{"formula": "hexagonal KSrCO3F", "sg": "P-6m2", "case": "under biaxial strain of -2% in the (0001) plane", "xc": "DFT (PBEsol)", "conduction-band effective mass [m0]": 0.58}
{"formula": "monoclinic ScAlN2", "sg": "Cm", "case": "under biaxial strain of -0.5% in the (010) plane", "xc": "DFT (PBEsol)", "conduction-band effective mass [m0]": 1.07}
{"formula": "rhombohedral Mg3Zn2O5", "sg": "R-3m", "xc": "SCAN", "conduction-band effective mass [m0]": 0.35}
{"formula": "orthorhombic Ba2CaTi3O9", "sg": "Amm2", "xc": "DFT (PBE)", "conduction-band effective mass [m0]": 0.82}
{"formula": "monoclinic NaAgI2O6", "sg": "Pc", "xc": "PBE+rVV10L", "conduction-band effective mass [m0]": 0.79}
{"formula": "defect chalcopyrite CdGa2Se4", "sg": "I-4", "case": "+2% biaxial strain in the (110) plane, other dimensions held", "xc": "DFT (PBEsol)", "conduction-band effective mass [m0]": 0.13, "lab value": "unstrained CdGa2Se4 (I-4): electron mass 0.14 m_e (single crystal, 13 K, analysis of measured exciton spectra)"}
{"formula": "cubic PbTiO3", "sg": "Pm-3m", "xc": "DFT (PBEsol)", "remark": "doubtful", "conduction-band effective mass [m0]": 0.65}
{"formula": "Hf3TiO8", "sg": "Amm2", "case": "on the lattice of Hf3ZrO8", "xc": "DFT-LDA", "remark": "doubtful", "conduction-band effective mass [m0]": 2.53}